Calculated properties

With LDA, we obtain for La2 O6 Ru1 Ti1 in No. 225 a lattice constant a of 7.757 Å, a density of 7.438 g/cm³, a mean distance to the nearest neighbour of 2.079 Å, a shortest distance from Ti to its first shell of neighbours of 1.905 Å and a longest distance from Ti to its first shell of neighbours of 1.905 Å. Calculations on ordered W0.75Mo0.25O3 in No. 107 ((001) biaxial strain, ε = -1.2%) with PBEsol yield a lattice constant a of 7.434 Å, a lattice constant c of 7.970 Å, a density of 6.330 g/cm³, a mean distance to the nearest neighbour of 1.814 Å, a shortest distance from Mo to its first shell of neighbours of 1.727 Å and a longest distance from Mo to its first shell of neighbours of 1.877 Å. Calculations on Au1 O8 S2 Y1 in No. 38 (10 GPa) with LDA yield a lattice constant a of 6.597 Å, a lattice constant b of 6.591 Å, a lattice constant c of 6.120 Å, a density of 5.965 g/cm³, a mean distance to the nearest neighbour of 1.589 Å and a mean distance from the Au site to its 6 nearest neighbours of 2.331 Å. Calculations on Ca4 Hf1 N4 in No. 2 with r2SCAN yield a lattice constant a of 6.105 Å, a lattice constant b of 6.109 Å, a lattice constant c of 9.268 Å, a density of 4.323 g/cm³, a mean distance to the nearest neighbour of 2.225 Å and a shortest distance from N to its first shell of neighbours of 2.044 Å. With r2SCAN, we obtain for Mg2Pb in Fm-3m (at 2 GPa) a lattice constant a of 6.725 Å, a density of 5.586 g/cm³, a mean distance to the nearest neighbour of 2.912 Å, a shortest distance from Mg to its first shell of neighbours of 2.912 Å, a longest distance from Mg to its first shell of neighbours of 2.912 Å and a change in volume of -4.226 %. Measurements on Mg2Pb (antifluorite, Fm-3m) at ambient pressure find a density of 5.1 g/cm³. Measurements on Mg2Pb (fluorite type, Fm-3m) at ambient pressure find a = 6.84 Å. Calculations on SnSi2Ge3 in P3m1 with PBEsol yield a lattice constant a of 4.055 Å, a lattice constant c of 9.969 Å, a density of 4.595 g/cm³, a mean distance to the nearest neighbour of 2.437 Å, a shortest distance from Sn to its first shell of neighbours of 2.555 Å and a longest distance from Sn to its first shell of neighbours of 2.638 Å. Calculations on B1 Co4 Tb1 in No. 191 with PBE yield a lattice constant a of 5.014 Å and a lattice constant c of 6.818 Å. As measured, it has a = 4.995 Å (CeCo4B type, 298 K). Calculations on Ag1 Co1 Cu3 in No. 44 with PBE yield a lattice constant a of 2.643 Å, a lattice constant b of 3.662 Å, a lattice constant c of 13.44 Å, a density of 9.123 g/cm³, a mean distance to the nearest neighbour of 2.539 Å and a shortest distance from Ag to its first shell of neighbours of 2.643 Å. Calculations on cubic indium nitride ((111) biaxial strain, ε = +3%) with PBE yield a lattice constant a of 5.111 Å, a density of 6.419 g/cm³, a mean distance to the nearest neighbour of 2.189 Å, a shortest distance from In to its first shell of neighbours of 2.189 Å, a longest distance from In to its first shell of neighbours of 2.222 Å and a strain normal to the (111) plane of -1.779 %. Experimentally, unstrained InN (cubic, F-43m) has a = 4.98 Å (300 K) and a density of 6.97 g/cm³ (X-ray). With PBE, we obtain for WMoAl10 in P312 a lattice constant a of 4.911 Å, a lattice constant c of 8.877 Å, a density of 4.922 g/cm³, a mean distance to the nearest neighbour of 2.752 Å, a shortest distance from Al to its first shell of neighbours of 2.747 Å and a longest distance from Al to its first shell of neighbours of 2.881 Å. With LDA, we obtain for Ni1 Ru1 in No. 166 ((0001) biaxial strain, ε = +1.6%) a lattice constant a of 2.611 Å, a lattice constant c of 12.21 Å, a density of 11.05 g/cm³, a mean distance to the nearest neighbour of 2.532 Å, a shortest distance from Ni to its first shell of neighbours of 2.532 Å and a longest distance from Ni to its first shell of neighbours of 2.611 Å. Calculations on CuAu-ordered In0.5Ga0.5Sb ((001) biaxial strain, ε = +0.5%) with LDA yield a lattice constant a of 4.433 Å, a lattice constant c of 6.205 Å, a density of 5.830 g/cm³, a mean distance to the nearest neighbour of 2.677 Å, a shortest distance from Ga to its first shell of neighbours of 2.648 Å and a longest distance from Ga to its first shell of neighbours of 2.648 Å. Calculations on ordered NiGe0.375Si0.625 in No. 6 ((001) biaxial strain, ε = -1.5%) with PBEsol yield a lattice constant a of 5.144 Å, a lattice constant b of 3.306 Å, a lattice constant c of 11.40 Å, a density of 7.093 g/cm³, a mean distance to the nearest neighbour of 2.275 Å and a shortest distance from Si to its first shell of neighbours of 2.251 Å. Calculations on Au5Sn in R32 with PBE yield a lattice constant a of 5.192 Å, a lattice constant c of 14.57 Å, a density of 16.16 g/cm³, a mean distance to the nearest neighbour of 2.948 Å, a shortest distance from Sn to its first shell of neighbours of 2.993 Å and a longest distance from Sn to its first shell of neighbours of 2.998 Å. Measurements on it find a = 5.092, c = 14.333 Å (diffraction) and a density of 17.08 g/cm³ (ζ', hcp). With PBEsol, we obtain for In1 O3 Sc1 in No. 161 a lattice constant a of 5.401 Å, a lattice constant c of 14.41 Å, a density of 5.687 g/cm³, a mean distance to the nearest neighbour of 2.070 Å, a shortest distance from O to its first shell of neighbours of 2.055 Å and a longest distance from O to its first shell of neighbours of 2.271 Å. With PBEsol, we obtain for Nb1 Ru2 Ti1 in No. 123 a lattice constant a of 3.057 Å, a lattice constant c of 6.311 Å, a density of 9.654 g/cm³ and a mean distance to the nearest neighbour of 2.652 Å.